DFT results

According to DFT (PBEsol), an iridium atom occupying a calcium lattice site (Ir$_\text{Ca}$) in rock-salt CaO [Fm-3m] (1 in 16) (remark: doubtful: differences from other cells or methods may come from unequal k-meshes, smearings or other settings) has a max. atomic spin moment m$_{s}$ of 0.613 Bohr magnetons.
At the DFT (r2SCAN) level, neutral interstitial rubidium (Rb$_\text{i}$) in RbGeSbBr$_{6}$ [P312] (27-atom cell) (remark: doubtful: the cell's symmetry or starting geometry may have kept it from a lower structure) shows a max. atomic spin moment m$_{s}$ of 0.454 Bohr magnetons.
According to HISS, W$_{5}$Cr$_{3}$N$_{8}$ [P3m1] has a max. atomic spin moment m$_{s}$ of 2.119 Bohr magnetons.
According to v2-sregTM, the (11-20) surface of NdAlH6 [R-3m] (15.7 Å film) has a max. atomic spin moment m$_{s}$ of 2.775 Bohr magnetons.
According to DFT (r2SCAN), the (11-20) surface of alpha-Fe2O3 [R-3c] (4.7 Å film) has a max. atomic spin moment m$_{s}$ of 3.715 Bohr magnetons.
At the DFT (r2SCAN) level, CrZnSF$_{5}$ [P1] shows a max. atomic spin moment m$_{s}$ of 2.540 Bohr magnetons.
According to r²SCAN+rVV10, NiTa2O6 [P42/mnm] has a max. atomic spin moment m$_{s}$ of 1.686 Bohr magnetons. In experiments on it, the ordered moment is 1.93 μB (tri-rutile, for Ni, 2 K, neutron powder diffraction).
At the PBEsol+U+SOC level, melilite-type Be$_{2}$Pr$_{2}$GeO$_{7}$ (remark: not the ground state) shows a max. atomic spin moment m$_{s}$ of 1.867 Bohr magnetons and a magnitude of the largest atomic orbital magnetic moment of 0.840 Bohr magnetons.
According to DFT (PBEsol), the (110) surface of NiTeO4 [Imma] (4.3 Å film) (remark: not the ground state) has a max. atomic spin moment m$_{s}$ of 1.447 Bohr magnetons.
At the optB88-vdW level, Lu4Sc2IrO12 [P1] shows a max. atomic spin moment m$_{s}$ of 1.535 Bohr magnetons.
At the PBEsol+U level, Mn$_{3}$WO$_{6}$ [R-3] (remark: not the ground state) shows a max. atomic spin moment m$_{s}$ of 4.587 Bohr magnetons. Measurements on Mn3WO6 (Ni3TeO6-type, R3) find an ordered moment of 4.2 μB (for Mn, 5 K, neutron powder diffraction).
According to DFT (PBEsol), the KH₂NiPO₅(100) surface [Pmn2₁, orthorhombic] (5.5 Å thick) has a max. atomic spin moment m$_{s}$ of 1.502 Bohr magnetons.
According to PBEsol+SOC, Cs$_{2}$RhF$_{4}$Cl$_{2}$ [I4/mmm] has a max. atomic spin moment m$_{s}$ of 0.506 Bohr magnetons and a magnitude of the largest atomic orbital magnetic moment of 0.121 Bohr magnetons.
At the PBEsol+SOC level, MnPd$_{2}$O$_{6}$ [P-31m] shows a max. atomic spin moment m$_{s}$ of 2.706 Bohr magnetons and a magnitude of the largest atomic orbital magnetic moment of 0.019 Bohr magnetons.
At the DFT (r2SCAN) level, a slab cut parallel to the (010) plane of HfCo$_{6}$Zn$_{5}$ (about 12 Å thick ({110} on the underlying cubic axes), with Li for the outermost Zn) (remark: doubtful) shows a max. atomic spin moment m$_{s}$ of 1.573 Bohr magnetons.
According to GAM, TlCdCrCl$_{6}$ [P312] has a max. atomic spin moment m$_{s}$ of 3.117 Bohr magnetons.
At the hybrid DFT (HSE06) level, a neutral zirconium antisite on the chromium site (Zr$_\text{Cr}$) in Zr$_{2}$Ti$_{2}$CrN$_{5}$ [R3m] (40-atom cell) shows a max. atomic spin moment m$_{s}$ of 2.534 Bohr magnetons.
According to DFT (r2SCAN), VOF [Pnma] has a max. atomic spin moment m$_{s}$ of 1.701 Bohr magnetons.
According to hybrid DFT (HSE06), the (001) face of ErCrO$_{4}$ [I4$_{1}$/a] (5.6 Å film) has a max. atomic spin moment m$_{s}$ of 2.978 Bohr magnetons.
According to DFT (r2SCAN), a nanosheet of MnTeMoO$_{6}$ [P2$_{1}$2$_{1}$2] (2 layers) (remark: not the ground state) has a max. atomic spin moment m$_{s}$ of 4.341 Bohr magnetons.
According to DFT (r2SCAN), the (11-20) face of CsCrTe$_{2}$ [R-3m] (6.2 Å film) has a max. atomic spin moment m$_{s}$ of 3.600 Bohr magnetons.
At the EV93 level, a slab cut parallel to the (10-10) plane of Mn$_{2}$AlO$_{6}$ (about 8 Å thick (on the ordered crystal's own axes), with Cr for the outermost Mn) shows a max. atomic spin moment m$_{s}$ of 2.266 Bohr magnetons.
At the HSE06+D3(BJ) level, a nanosheet of Hf$_{2}$VSnSe$_{8}$ [P2/m] (2 layers) (remark: not the ground state) shows a max. atomic spin moment m$_{s}$ of 1.176 Bohr magnetons.
At the DFT (r2SCAN) level, U$_{2}$O$_{2}$Cl$_{5}$ [Cmmm] shows a max. atomic spin moment m$_{s}$ of 1.231 Bohr magnetons.